| crystal | symmetry | system | functional | remark | result | experimental value |
|---|---|---|---|---|---|---|
| CsPbCl3 | Pnma | on the lattice of CsPbBr3 | PBE | - | mean nearest-neighbour (NN) spacing 3.048 Å; d_avg (Cl site to first-shell neighbours) 2.985 Å | - |
| hcp copper | - | -1% biaxial strain in the (0001) plane | LDA | - | atomic volume 10.8 A^3/atom | unstrained Cu (Fm-3m): volume 11.81 Å³/atom (diffraction) |
| MoSi₆W₂ | C222 | -2.4% biaxial strain in the (010) plane | HSEsol | - | calculated smallest direct gap 0.827 eV | - |
| In2AlP3 | P3m1 | -1% biaxial strain in the (11-20) plane | HSE06@PBE | - | calculated E_gap 1.82 eV | - |
| Ge₂O₈SiSn | Cmm2 | -1% biaxial strain in the (001) plane | PBE | - | distance from O to its farthest first-shell neighbor 2.270 Å; perpendicular strain ε⊥ along the (001) normal 0.656 % | - |
| C₂Ge₂PbSi₃ | Cmm2 | at 5 GPa | LDA | - | DOS near EF (about ±0.2 eV) 0.257 states/eV per atom | - |
| NbO₅Ta | Pmn2₁ | - | PBE | - | calculated smallest direct gap 2.900 eV | - |
| GeSSe | - | sheet, +3% biaxial strain in its plane | PBEsol | - | mean nearest-neighbour (NN) spacing 2.498 Å; geometric thickness (center to center of the outermost atoms) 2.839 Å; shortest S nearest-neighbour distance 2.472 Å; distance from S to its farthest first-shell neighbor 2.472 Å | - |
| HfN₆Ru₂Zr₃ | P-3m1 | - | WC | - | DOS near EF (about ±0.4 eV) 0.476 states/eV per atom | - |
| Na3NbS4 | P-43m | - | PBEsol | - | static k value 3.3 | - |
| O₆Pb₂SnTi | I4/mmm | - | PBEsol | - | atomic volume 12.8 A^3/atom | - |
| AlGa₂In₂P₅ | C222 | - | PBEsol | doubtful: it relaxed to a cell whose proportions differ from the given one's by over 8% | atomic volume 22.2 A^3/atom | - |